DFT results

formula  space group  method  atomic volume [Å^3/atom]  experimental value
orthorhombic Zn3TeO2  No. 36  PBE  16.5  -
tetragonal CoAgAl2  No. 99  EAM (force field)  15.8  -
Ru5Pt  Pmmn  PBEsol  13.6  -
2H-stannic sulfide  -  LDA  21.6  -
rhombohedral lithium bismuthate  No. 167  LDA  12.0  -
SnSTe  F-43m  PBE  29.7  -
Zr3S4Se2  C2/m  r2SCAN+D3(BJ)  23.7  -
rhombohedral In2PAs  No. 160  PBEsol  26.8  -
RbLiO  Pnma  PBEsol  16.7  volume 17.11 Å³/atom (diffraction)
monoclinic HfZr3C3N  No. 12  PBE  12.7  -
trigonal Si3Ge  No. 156  PBE  21.3  -
tetragonal SnSiO4  No. 109  rigid-ion Morse (force field)  10.2  -
monoclinic Al3GaN4  No. 6  PET-MAD-S 1.6 (machine-learned potential)  10.7  -
tetragonal Ga3P2As  No. 119  PBEsol  20.9  -
hexagonal Pd2Ge  No. 189  LDA  14.4  -
cubic BaSr3S4  No. 221  PBE  29.5  -
orthorhombic HfZr2VN4  No. 65  MACE-MPA-0 (machine-learned potential)  11.4  -
cubic In3GaSb4  No. 215  PBEsol  33.1  -
monoclinic Al12P9SbAs2  No. 8  GFN1-xTB (tight binding)  21.7  -
rhombohedral Si7Ge  No. 146  r2SCAN  18.4  -
monoclinic In2Al3As5  No. 5  vdW-DF  27.1  -
orthorhombic CoFe  No. 65  PET-OMat-S (machine-learned potential)  11.4  CoFe (Pm-3m): volume 11.66 Å³/atom (diffraction)
MgGeO3  Cm  rigid-ion Morse (force field)  10.9  MgGeO3 (C2/c): volume 10.88 Å³/atom (293 K, diffraction)
rhombohedral RbLuOS  No. 160  PBE  21.1  -